DFT results

According to rigid-ion Morse (force field), two-layer pseudowollastonite (calcium metasilicate) has a V/N of 13.5 Å^3/atom. Measurements on it find a volume of 13.27 Å³/atom (diffraction).
According to SG4, HfZr2In9 in Fmmm has a V/N of 21.7 Å^3/atom.